Computed values

Re$_2$P (Pnma, orthorhombic) by revPBE -> unit cell dimension a 5.578 Å, length of lattice vector b 2.964 Å, unit cell dimension c 10.136 Å; vs experiment: a = 5.54, b = 2.939, c = 10.04 Å (diffraction, on the paper's own axes)
K2Mn(SO4)2·2H2O (P-1) by PBE+D3 (remark: D3 may have made this false; in its own antiferromagnetic order) -> net spin moment 0.00 μB per atom